Simulation summary

PtCu in P-6m2, #187 by SCAN -> volume 13.2 Å3/atom
Cs4Au6S5 in P31m, #157 by GGA-PBEsol -> volume 32.4 Å3/atom; vs experimental value: volume = 32.04 Å³/atom (diffraction)
half-Heusler HfPdSn by DFT-LDA -> lowest Γ-point phonon frequency excluding acoustic modes (imaginary reported as negative) 157.4 cm-1
BaAg2SnS4 in I222, +6.75% shear strain between [100] and [010] by HSE -> calculated bandgap 1.12 eV; vs experimental value: unstrained BaAg2SnS4 (orthorhombic, I222): band gap = 1.77 eV (single crystal)
MnNiP in P-62m, #189 by GGA-PBEsol -> volume 10.9 Å3/atom
WMo6 in Fmmm, #69, biaxial ε_∥ = -3%, (010) plane by LAK -> average DOS within approximately ±0.2 eV of the Fermi level 0.509 states/eV per atom, total energy per atom referenced to zero strain 45.88 meV atom⁻¹, mean in-plane stress (negative in compression) -15.73 GPa
HfZr2VN4 in P4mm, #99 by GGA-PBE -> average DOS within approximately ±0.2 eV of the Fermi level 0.495 states/eV per atom, spin polarization P close to the Fermi level 31.83 %, largest on-site spin moment 1.540 Bohr magnetons
TiN, biaxial ε_∥ = +1.5%, (001) plane by r²SCAN+rVV10 -> average DOS within approximately ±0.2 eV of the Fermi level 0.419 states/eV per atom, mean carrier speed at the Fermi energy 7.126 10⁵ m/s, total energy per atom referenced to zero strain 8.682 meV atom⁻¹, mean in-plane stress (negative in compression) 9.656 GPa
Co3Ni2Si10 in C2/m, #12, -1% [001] uniaxial strain by GGA-PBE -> volume 13.0 Å3/atom
LiMg in P-6m2, #187 by PBE+D3(BJ) -> volume 20.3 Å3/atom
CaCdC2O6 in R-3, #148 by DFT-LDA -> volume 11.5 Å3/atom
FeO in Fm-3m, +3% uniaxial strain along [111] by r²SCAN -> total magnetic moment per atom 2.00 μ_B/atom
YSc4InN6 in C2/m, #12 by r²SCAN -> volume 12.2 Å3/atom
AlPt in R-3m, on the lattice of NiPt by GGA-PBEsol -> average nearest-neighbor distance 2.604 Å, mean Al-site bond distance (CN = 12) 2.642 Å
Cd2ScAl3O8 in R-3m, #166 by MACE-MPA-0 (machine-learned potential) -> lowest Γ-point phonon frequency excluding acoustic modes (imaginary reported as negative) 121.2 cm-1
Al2B2N3Sb in P3m1, #156 by DFT-LDA -> average DOS within approximately ±0.2 eV of the Fermi level 0.090 states/eV per atom
ordered MgS0.6Se0.4 in R3m, #160 by r²SCAN (remark: doubtful: it includes the strain energy of another functional's geometry) -> formation energy -1.57 eV/atom
Mg3GaN in Pm-3m, #221 by GGA-PBE -> bulk modulus B_0 72 GPa
BeZn3Se4 in P3m1 by PBEsol+D3(BJ) -> formation energy -0.61 eV/atom
Ta2O5 in Pmmn, #59, +0.75% [001] uniaxial strain by GGA-PBEsol -> hole effective mass m_h* harmonically averaged over directions 2.250 mₑ, total energy per atom referenced to zero strain 0.782 meV atom⁻¹, uniaxial stress σ (positive in tension) 2.548 GPa
CsCl-type RuAl by SCAN -> average DOS within approximately ±0.2 eV of the Fermi level 0.744 states/eV per atom, mean carrier speed at the Fermi energy 5.902 10⁵ m/s
Ba2RuSnO6 in P4/mmm, +1% biaxial strain in the (001) plane by MACE-MPA-0 (machine-learned potential) -> total energy per atom referenced to zero strain 2.128 meV atom⁻¹, mean in-plane stress (negative in compression) 2.349 GPa
InAlO3 in R3c, #161 by GGA-PBEsol -> a-axis lattice constant 5.153 Å, lattice constant c 13.37 Å, density 6.148 g cm⁻³, average nearest-neighbor distance 1.938 Å, minimum first-shell coordination distance d_min of O 1.898 Å, first-shell O bond distance (max.) 2.278 Å
gamma TiAl, at 6 GPa by r²SCAN -> (ρλ)_ab 8.241 10⁻¹⁶ Ω m², ρλ along the c-axis 10.45 10⁻¹⁶ Ω m²